Simulation summary

PET-MAD-S 1.6 (machine-learned potential) predicts that La$_3$Pt$_3$Sb$_4$ [#220] (remark: without LO-TO splitting) has a highest phonon wavenumber at q = 0 (without LO–TO splitting) of 146 1/cm.

DFT-PBE predicts that kesterite Cu$_2$ZnSnO$_4$ (remark: without LO-TO splitting) has a highest phonon wavenumber at q = 0 (without LO–TO splitting) of 493 1/cm.

rigid-ion Morse (force field) predicts that TiGeO$_4$ [#65] (remark: without LO-TO splitting) has a highest phonon wavenumber at q = 0 (without LO–TO splitting) of 929 1/cm.

MACE-MPA-0 (machine-learned potential) gives Ga$_4$C [#221] (remark: without LO-TO splitting) a highest phonon wavenumber at q = 0 (without LO–TO splitting) of 342 1/cm.

DFT-r2SCAN gives Al$_3$PAs$_2$ [#156] (remark: without LO-TO splitting) a highest phonon wavenumber at q = 0 (without LO–TO splitting) of 434 1/cm.

DFT-PBEsol predicts that ordered Sr$_{0.5}$Ca$_{0.5}$TiO$_3$ [#121] ((001) in-plane biaxial strain of -1.2%) (remark: without LO-TO splitting) has a highest phonon wavenumber at q = 0 (without LO–TO splitting) of 828 1/cm.

DFT-PBE predicts that ordered HgS$_{0.5}$Se$_{0.5}$ [#156] (biaxially strained by -2.25% in the (0001) plane, cell otherwise fixed) (remark: without LO-TO splitting) has a highest phonon wavenumber at q = 0 (without LO–TO splitting) of 245 1/cm.

MACE-MPA-0+D3(BJ) (machine-learned potential) predicts that MgO [P63mc] (remark: without LO-TO splitting) has a highest phonon wavenumber at q = 0 (without LO–TO splitting) of 630 1/cm. In experiments on MgO (rocksalt, Fm-3m), the highest zone-centre phonon is 401 cm⁻¹ (powder, IR absorption).